First-principles data

| compound | space group | case | method | remark | calculated band gap [eV] | observed |
|---|---|---|---|---|---|---|
| HfTiCu3 | P4/nmm | (100) surface, 6.3 Å film | HSE06 | - | 0.0 | - |
| Ru-Co-Ni compound RuCoNi | I4mm, no. 107 | - | PBEsol | - | 0.0 | - |
| Ti6ZnAs2 (titanium zinc arsenide) | P-62m, no. 189 | (10-10) slab, 11.9 Å film | r²SCAN+D3(BJ) | - | 0.0 | - |
| Cd2Hg3S2Se3 | Cm | - | r2SCAN | doubtful: the gap is so narrow that the bands may be crossed or inverted | 0.1 | - |
| CaMg2S3 (calcium magnesium sulfide) | Immm, no. 71 | - | r2SCAN | - | 3.5 | - |
| SeTe2Zn3 | P63mc, no. 186 | (10-10) slab, 10.9 Å film | r2SCAN | - | 1.8 | - |
| Ca-La-Pd-Au compound CaLaPdAu | F-43m, no. 216 | (110) slab, 7.6 Å film | HSEsol+SOC | - | 0.0 | - |
| AgITe | C2/m, no. 12 | (110) slab, 11.7 Å film | HISS+SOC | - | 0.0 | - |
| Ba-Ag-Al compound BaAg2Al | P63/mmc, no. 194 | (10-10) slab, 4.0 Å film | r²SCAN+SOC | - | 0.0 | - |
| ordered Rb0.5Cs0.5Au2P | F222, no. 22 | - | HSE06 | - | 1.8 | - |
| ordered In0.75Al0.25Sb | P3m1, no. 156 | (11-20) slab, 4.5 Å film | HSE06 | - | 2.0 | - |
| Ba3Bi2Na3P | P-62m, no. 189 | - | GW (G0W0 from r²SCAN) | - | 1.2 | - |
| Rh2ZnGe (rhodium zinc germanide) | Fm-3m, no. 225 | (110) slab, 4.2 Å film | HSE12s | - | 0.0 | - |
| Na2PtSe2 (sodium platinum selenide) | Cmc21, no. 36 | (100) slab, 7.4 Å film | HSE06 | - | 1.5 | - |
| SSb2Se2 | Cm, no. 8 | - | HSE06+D3 | - | 0.8 | SSb2Se2 (alloy, Pnma): band gap = 1.25 eV (nanostructure, optical absorption) |
| Ru-Ir-Co compound RuIrCo4 | Amm2, no. 38 | - | HSE06 | - | 0.0 | - |